Simulation summary

Within r2SCAN, YMnFeSi₂ in I4̄m2, tetragonal is found to have a density of 5.34 g/cm³, an energy above competing phases of 0 meV/atom, a cohesive energy of 4.88 eV/atom and a states at Fermi level of 0.21 per eV per atom.
Cs₁₂Ag₅BiCuV₅Te₂₄ in F222, orthorhombic was studied in HSE06, where its calculated band gap with spin-orbit coupling equals 0.72 eV.
BaPtZn in P6₃/mmc, hexagonal was studied in r2SCAN, where its energy of formation equals -0.74 eV/atom.
ZnSc₅Nb₆O₂₄ in P1, triclinic was studied in r2SCAN, where its density equals 4.87 g/cm³, its energy above competing phases equals 40 meV/atom and its cohesive energy equals 6.70 eV/atom.
CsNb3Sn5 in P6/mmm was studied in r2SCAN+rVV10, where its density equals 7.34 g/cm³, its energy above competing phases equals 54 meV/atom, its cohesive energy equals 4.47 eV/atom and its states at Fermi level equals 0.30 per eV per atom.
Within r2SCAN, CsBaPd₆Si₂ in P6/mmm, hexagonal is found to have an energy of formation of -0.44 eV/atom.
a (202̄1)-oriented hexagonal Laves phase MgIr₂ surface was studied in r2SCAN, where its surface energy equals 2.07 J/m2.
Within r2SCAN, a (120)-oriented OsSi₂P₄ surface in Pc, monoclinic (remark: may be polar) is found to have a surface energy of 1.42 J/m2.
Cu₆Au₃Be₂Zn₄ in I4/mmm, tetragonal was studied in r2SCAN, where its density equals 10.85 g/cm³, its energy above competing phases equals 39 meV/atom, its cohesive energy equals 3.23 eV/atom and its states at Fermi level equals 0.25 per eV per atom.
Within r2SCAN+rVV10, KTi2OTe2 in P4/mmm is found to have a mean surface energy of the equilibrium shape of 0.60 J/m², a share of the equilibrium shape on its main form of face of 45 %, a flatness of the equilibrium shape of 1.95, an elongation of the equilibrium shape of 1, a sphericity of the equilibrium shape of 0.86 and a formation energy of a 5 nm particle of -1.568 eV per atom.
Within r2SCAN, ZrSiSe (zirconium silicon selenide) in P4/nmm, tetragonal is found to have a volume of 18.8 Å³/atom. Experimentally, it has a volume of 18.30 Å³/atom (diffraction).
GeV₂O₇ in Pa3̄, cubic was studied in r2SCAN+U, where its net moment equals 0.00 μB/atom.
Within r2SCANh, CdUO₄ (cadmium uranate) in P2₁/c, monoclinic is found to have a net moment of 0.00 μB/atom.
Within HSE06, Cs₆WO₄TeF₂ in F4̄3m, cubic is found to have a calculated least direct gap of 2.74 eV.
K₃V(O₂)₄ (potassium tetraperoxovanadate) in I4̄2m, tetragonal was studied in r2SCAN, where its density equals 2.88 g/cm³, its energy above competing phases equals 159 meV/atom and its cohesive energy equals 3.93 eV/atom.
Within r2SCAN, Sm4LuAg8In3 in Pm-3m is found to have a volume of 22.3 Å³/atom.
a (100)-oriented Ag₂ZnO₂ surface in P4₁2₁2, tetragonal was studied in r2SCAN, where its surface energy equals 0.75 J/m2.
The (010) surface of perovskite SrIrO3 in Pnma was studied in r2SCAN, where its surface energy equals 1.28 J/m2.
Sr2CrGeO6 in Fm-3m was studied in r2SCAN, where its largest atomic moment equals 1.79 μB, its magnetisation equals 0.21 T, its size of the spin polarisation at Fermi level equals 100 % and its lead of parallel spins over the best other order equals 19 meV per magnetic atom.
Within r2SCAN+rVV10, Rb₂CuNbTe₄ in Fddd, orthorhombic is found to have a shear modulus of 7 GPa and a Young's modulus of 18 GPa.
Within HSE06, K₂SbAs in P2₁/c, monoclinic is found to have a calculated band gap of 1.31 eV.
Ga₂Ge₂O₇ in P2₁/c, monoclinic was studied in a search for surface states (r2SCAN), where its calculated part of the gap that surface states fill equals 0.29 eV, its calculated reach of filled surface states into the gap equals 0.29 eV and its calculated reach of empty surface states into the gap equals 0.00 eV.
CsDyTe₂ in R3̄m, rhombohedral was studied in HSE06, where its energy of formation equals -1.60 eV/atom.
Within r2SCAN+rVV10, a (110)-oriented Sr₂Pt₂In surface in C2/c, monoclinic is found to have a surface energy of 0.99 J/m2.
The (001) face of CoSb₂ (cobalt diantimonide) in P2₁/c, monoclinic was studied in r2SCAN, where its surface energy equals 0.81 J/m2.
ThHf2O6 in P-31m was studied in PBE0, where its calculated least direct gap equals 6.95 eV, its calculated band gap with spin-orbit coupling equals 6.91 eV, its density equals 8.97 g/cm³ and its energy above competing phases equals 104 meV/atom.
Within r2SCAN+rVV10, Cu₂MgGeSe₄ in I4̄2m, tetragonal is found to have a volume of 22.3 Å³/atom.
La₁₆Au₂₃Al₇SiI in P1, triclinic was studied in r2SCAN, where its net moment equals 0.00 μB/atom.
a (011)-oriented SnGe₉ surface in P2/c, monoclinic was studied in r2SCAN+rVV10, where its surface energy equals 1.16 J/m2.
Within HSE06, Ca₆La₅AuGa₁₈O₆S₃₆ in P1, triclinic is found to have a calculated band gap with spin-orbit coupling of 1.88 eV, a density of 3.80 g/cm³ and an energy above competing phases of 24 meV/atom.
A H interstitial defect (Hᵢ) in Os₄ZnSi₃ in P4/mmm, tetragonal was studied in r2SCAN (remark: in a cell of 16 atoms), where its binding energy of one added H atom equals -0.89 eV and its volume that one added H atom takes up equals 4.8 Å³.
Within r2SCAN, Ni₃In₂Sb in Cmcm, orthorhombic is found to have a shear modulus of 43 GPa and a Young's modulus of 115 GPa.